DFT results

Cs₃Ag₂Cl₃Br₂ (100) [I4/mmm], 7.7 Å thick by HISS → computed smallest direct gap 4.611 eV
MgTe [R3̄m], 2D form, 1-layer by HSE12 → computed smallest direct gap 4.139 eV; vs measured: bulk MgTe (F-43m): band gap = 3.5 eV (quoted in the Experimental column of Table 1)
Pb₂CdSeTe₂ (110) [C2/m], 8.3 Å thick by HISS → computed smallest direct gap 2.095 eV
SrAgTeF [P4/nmm], (100) surface, 8.6 Å film by HISS → computed smallest direct gap 1.763 eV
GaTaO4 [C2/m] by PBEsol → computed smallest direct gap 3.835 eV
SrRu₂O₆ (101̄1) [P6₃/mcm], 4.1 Å thick by r²SCAN → computed smallest direct gap 0.179 eV; vs measured: bulk SrRu2O6 (P-31m): band gap = 0.4 eV (single crystal, 10 K, Ru L3 RIXS)
BiSb₃Se₆ [P2₁/m] by HSE06 → computed smallest direct gap 1.080 eV
Ba2MgP2 [Cmc21], (100) surface, 6.6 Å film by HISS → computed smallest direct gap 0.914 eV
ordered Hg₀.₂₅Zn₀.₇₅Se (112̄0) [P3m1], 6.1 Å thick by r²SCAN → computed smallest direct gap 2.149 eV
Bi₂SSe₂ [R3m], 2D form, 3-layer-thick film by r2SCAN+rVV10 → computed smallest direct gap 0.516 eV
GaAlCl4 [P21/c], (001) surface, 14.1 Å film by LDA → computed smallest direct gap 4.253 eV
In2Ga3P4As [Cm], (010) surface, 8.0 Å film by PBEsol → computed smallest direct gap 1.304 eV